DFT results

Task: estimate the MACE-MPA-0 (machine-learned potential) result for tetragonal Fe₂CoPt₂Ni in No. 99 (remark: without LO-TO splitting).
Answer: highest-frequency Γ mode without LO–TO splitting 246 cm-1

Q: What does HSE06 give for monoclinic Zn₃Al in No. 12 (-1% biaxial strain parallel to (010)) (remark: without LO-TO splitting)?
A: The highest-frequency Γ mode without LO–TO splitting is 283 cm-1.

Task: estimate the PBEsol result for tetragonal LiZn₂GaS₄ in No. 121 (at a pressure of 10 GPa) (remark: without LO-TO splitting).
Answer: highest-frequency Γ mode without LO–TO splitting 528 cm-1

Q: What does r2SCAN give for orthorhombic YMoN₃ in No. 40 (+1.5% biaxial strain parallel to (010)) (remark: without LO-TO splitting)?
A: The highest-frequency Γ mode without LO–TO splitting is 922 cm-1.

Task: estimate the MACE-MPA-0 (machine-learned potential) result for monoclinic Y₂SnSe₄ in No. 12 (remark: without LO-TO splitting).
Answer: highest-frequency Γ mode without LO–TO splitting 196 cm-1

Task: estimate the PBEsol result for orthorhombic CaGe in No. 63 (remark: without LO-TO splitting).
Answer: highest-frequency Γ mode without LO–TO splitting 224 cm-1

Task: estimate the LDA result for tetragonal Hg₂SnSiBi₄ in No. 82 (remark: without LO-TO splitting).
Answer: highest-frequency Γ mode without LO–TO splitting 283 cm-1

Q: What does PET-MAD-S 1.6 (machine-learned potential) give for cubic TaAgCu₂ in No. 225 (remark: without LO-TO splitting)?
A: The highest-frequency Γ mode without LO–TO splitting is 213 cm-1.

Task: estimate the HSE06 result for monoclinic MgZn₃TeSe₃ in No. 6 (cell parameters taken from CdZn₃TeSe₃) (remark: without LO-TO splitting).
Answer: highest-frequency Γ mode without LO–TO splitting 292 cm-1

In the lab, unstrained Ga2O3 (monoclinic beta, C2/m) shows a highest zone-centre phonon of 766.7 cm⁻¹ (single crystal, 300 K, Raman scattering).
Task: estimate the HSE06 result for Ga2O3 in Pbcn (-2% uniaxial strain along [001]) (remark: without LO-TO splitting).
Answer: highest-frequency Γ mode without LO–TO splitting 767 cm-1

Q: What does HISS give for tetragonal Hf₂GaSb₃ in No. 115 (at a pressure of 4.5 GPa) (remark: without LO-TO splitting)?
A: The highest-frequency Γ mode without LO–TO splitting is 217 cm-1.

Q: What does HSE06 give for Cr3Ge in Pm-3n (remark: without LO-TO splitting)?
A: The highest-frequency Γ mode without LO–TO splitting is 341 cm-1.